{"compound": "perovskite cell of 4 SrTiO₃ units with co-substitution of 1 Sr by La and 1 Ti by Al", "system": "lowest arrangement found, (001) film at 0% biaxial strain, space group P1, pseudocubic axes a ≤ b", "method": "r²SCAN+rVV10", "remark": "not checked against measurements; for one orientation of the dopants", "lattice constant a [Å]": 3.865, "lattice constant b [Å]": 3.865, "lattice constant c [Å]": 3.881, "volume per formula unit [Å³]": 57.98, "mean bond angle at the anions that join octahedra [degrees]": 172.0, "largest deviation of a cell angle from 90° [degrees]": 0.1}
{"compound": "Mg-doped wurtzite ZnO with Mg on 66.7% of cation sites", "system": "(0001) film at -3% biaxial strain, one quasi-random Mg32Zn16O48 cell", "method": "LDA", "remark": "not checked against measurements", "lattice constant a [Å]": 3.132, "lattice constant c [Å]": 5.228}
{"compound": "polar orthorhombic (Pca21) ZrO2 with In on 3.12% of the cation sites and Ta on 3.12% of the cation sites", "system": "stress-free, one quasi-random Zr30InTaO64 cell", "method": "r²SCAN+rVV10", "remark": "not checked against measurements", "lattice constant a [Å]": 5.269, "lattice constant b [Å]": 5.057, "lattice constant c [Å]": 5.081}
{"compound": "rutile TiO2 with 2 Ga for Ti and 1 O vacancy in 8 formula units", "system": "lowest arrangement found, (001) film at +2% biaxial strain, space group P1, the ideal rutile cell's axes a ≤ b", "method": "GGA-PBEsol", "remark": "not checked against measurements", "lattice constant a [Å]": 4.685, "lattice constant b [Å]": 4.688, "lattice constant c [Å]": 2.932, "volume per formula unit [Å³]": 32.18, "largest deviation of a cell angle from 90° [degrees]": 1.9}
{"compound": "SiO₂", "space_group": "No. 152", "system": "α-quartz structure", "method": "r²SCAN", "lattice constant a [Å]": 4.915, "lattice constant c [Å]": 5.412}
{"compound": "Y-doped layered hexagonal Ga₀.₇₅Sc₀.₂₅N (2.08% of cation sites, layers held flat)", "system": "stress-free, one quasi-random Ga35Sc12YN48 cell", "method": "r²SCAN", "remark": "not checked against measurements", "lattice constant a [Å]": 3.433, "lattice constant c [Å]": 4.601}
{"compound": "zinc blende Al0.67Sc0.33N with Mg on 4.17% of the cation sites and O on 4.17% of the anion sites", "system": "stress-free, one quasi-random Al30Sc16Mg2N46O2 cell", "method": "LDA", "remark": "not checked against measurements", "lattice constant a [Å]": 4.504}
{"compound": "perovskite cell of 8 CaTiO₃ units with co-substitution of 4 Ca by Y and 4 Ti by Al", "system": "one quasi-random cell, stress-free, space group P1, pseudocubic axes a ≤ b ≤ c", "method": "GGA-PBEsol", "remark": "not checked against measurements", "lattice constant a [Å]": 3.732, "lattice constant b [Å]": 3.763, "lattice constant c [Å]": 3.764, "volume per formula unit [Å³]": 52.83}
{"compound": "wurtzite-type GaN with zinc substituted on 12.5% and hafnium on 12.5% of the cation sites", "system": "stress-free, one quasi-random Ga36Zn6Hf6N48 cell", "method": "GGA-PBEsol", "remark": "not checked against measurements", "lattice constant a [Å]": 3.245, "lattice constant c [Å]": 5.206}
{"compound": "Sc-doped layered hexagonal AlN (50% of cation sites, layers held flat)", "system": "clamped to the wurtzite phase's (0001) plane at 0% biaxial strain, one quasi-random Al24Sc24N48 cell", "method": "r²SCAN", "remark": "not checked against measurements", "lattice constant a [Å]": 3.377, "lattice constant c [Å]": 4.484}
{"compound": "Ga-doped layered hexagonal Al₀.₇₅Sc₀.₂₅N (16.7% of cation sites, layers held flat)", "system": "clamped to the wurtzite phase's (0001) plane at +2% biaxial strain, one quasi-random Al28Sc12Ga8N48 cell", "method": "GGA-PBEsol", "remark": "not checked against measurements", "lattice constant a [Å]": 3.297, "lattice constant c [Å]": 4.449}
{"compound": "CaCu2Ge2", "space_group": "I4/mmm", "method": "GGA-PBEsol", "lattice constant a [Å]": 4.0915, "lattice constant c [Å]": 10.1002, "experiment": "a = 4.14, c = 10.23 Å"}